DFT results

compound & space group & system & method & remark & result & measured \\
\hline
InSe & Pnnm, #58 & keeping the InS lattice & PET-MAD-S 1.6 (machine-learned potential) & without LO-TO splitting & highest-frequency Γ mode without LO–TO splitting 253 cm-1 & unstrained InSe (γ (3R), R3m): highest zone-centre phonon 225 cm⁻¹ (single crystal, A1 nonpolar mode, Raman scattering) \\
Au4InAg & R3, #146 & +2% biaxial strain parallel to (0001) & AM05 & - & calculated energy band gap 0.0 eV & - \\
ScAl2N3 & P3m1 & - & PW91 & doubtful: it includes the strain energy of another functional's geometry & heat of formation -1.4 eV atom⁻¹ & - \\
rock salt LiF & - & +1% [001] uniaxial strain, lateral dimensions fixed & GGA-PBE & without LO-TO splitting & highest-frequency Γ mode without LO–TO splitting 280 cm-1 & unstrained LiF (Fm-3m): highest zone-centre phonon 305.2 cm⁻¹ \\
TiSiO4 & P6_3mc, #186 & - & r2SCAN+rVV10 & - & heat of formation -3.1 eV atom⁻¹ & - \\
Sn3V2O8 & - & 2D form, strained +1.2% along both in-plane axes & HSEsol & - & EA 3.2 eV & - \\
delafossite AgInO2 & R-3m, #166 & - & HSE06@PBE & - & calculated energy band gap 1.5 eV & band gap 2.0 eV \\
Ta2IrCo5 & Amm2 & -1.2% biaxial strain in the (010) plane & GGA-PBEsol & - & lattice parameter a 4.114 Å; b-axis length 5.273 Å; unit-cell parameter c 8.842 Å; ρ_calc 14.70 g/cm^3; nearest-neighbor distance averaged over all atoms 2.478 Å; minimum distance from Ta to its nearest neighbors 2.496 Å & - \\
TiAl4 & R-3m & on the lattice of CoAl4 & LAK & - & mean density of states in a window of roughly ±0.2 eV centred on E_F 0.442 states/eV per atom & - \\
2H-AlP & - & - & GGA-PBEsol & - & mean atomic volume 20 A^3/atom & - \\
WMo3S8 & - & sheet, +4.5% uniaxial strain along a shortest lattice vector & r²SCAN & - & E_vac − E_VBM 5.9 eV & - \\
BiScO3 & R3c & at 5 GPa & HSE03 & - & calculated energy band gap 4.0 eV & - \\
In2TeSe & - & sheet & GGA-PBE & doubtful & EA 4.2 eV & - \\
CuGaO2 & P3m1, #156 & - & GGA-PBE & - & softest optical mode frequency at q = 0 (negative if unstable) 58.25 cm-1 & - \\
BiGaSe2Te & R3m, #160 & - & DFT-LDA & doubtful: it includes the strain energy of another functional's geometry & heat of formation -0.3 eV atom⁻¹ & - \\
Ca2NiSn2O7 & P-42_1m, #113 & - & PBE+U & - & heat of formation -2.2 eV atom⁻¹ & - \\
Ge2SeTe & - & sheet & DFT-LDA & - & calculated energy band gap 0.4 eV & - \\
SnSb2Te4 & - & 2D form & DFT-LDA & - & E_vac − E_VBM 5.0 eV & - \\
W2MoNbS8 & P3m1, #156 & - & GFN1-xTB (tight binding) & - & calculated energy band gap 0.0 eV & - \\
GeSiO4 & P2/c, #13 & +1% biaxial strain parallel to (001) & GGA-PBE & - & lattice parameter a 4.295 Å; b-axis length 5.301 Å; unit-cell parameter c 4.646 Å; ρ_calc 5.173 g/cm^3; nearest-neighbor distance averaged over all atoms 1.805 Å; minimum distance from Ge to its nearest neighbors 1.876 Å & - \\
trigonal BaSi2 & P-3m1 & - & PBE+D3 & - & mean density of states in a window of roughly ±0.2 eV centred on E_F 0.263 states/eV per atom & - \\
Hf4Co7Ge6 & Im-3m, #229 & - & TPSS & - & mean atomic volume 14 A^3/atom & - \\
PtNiGe2 & Pmc2_1, #26 & +2.4% [010] uniaxial strain, lateral dimensions fixed & PET-OMat-S (machine-learned potential) & - & E_strained − E_unstrained 4.695 meV per atom; σ (uniaxial, tension positive) 3.903 GPa & - \\
NaLaTi2O6 & Pmm2, #25 & 7.5 GPa & GGA-PBE & doubtful & electron effective mass m* 0.56 mₑ & - \\
NbWO4 & Cmmm, #65 & - & GGA-PBE & - & mean atomic volume 12 A^3/atom & - \\
D03 Ni3Sn & - & - & GGA-PBE & - & mean density of states in a window of roughly ±0.2 eV centred on E_F 0.731 states/eV per atom; mean Fermi speed 4.536 10⁵ m/s & - \\
FeNi & Pm-3m, #221 & - & DFT-LDA & doubtful: it includes the strain energy of another functional's geometry & heat of formation 0.2 eV atom⁻¹ & - \\
TiVSi4 & Amm2 & +1.5% uniaxial strain along [001] & GGA-PBEsol & - & mean density of states in a window of roughly ±0.2 eV centred on E_F 0.538 states/eV per atom & - \\
TiWNS & P-6m2, #187 & - & GGA-PBEsol & - & heat of formation -0.9 eV atom⁻¹ & - \\
tetragonal Zn3P2 & - & - & SevenNet-0 (machine-learned potential) & - & heat of formation -0.2 eV atom⁻¹ & formation enthalpy -159 kJ/mol (298 K, relative to white phosphorus) \\
CsFeBr4 & P4/mmm & - & DFT-LDA & - & max. atomic spin moment m_s 3.437 μ_B & - \\
LiCuBr2 & Pmn21 & - & GGA-PBEsol & without LO-TO splitting & highest-frequency Γ mode without LO–TO splitting 338 cm-1 & - \\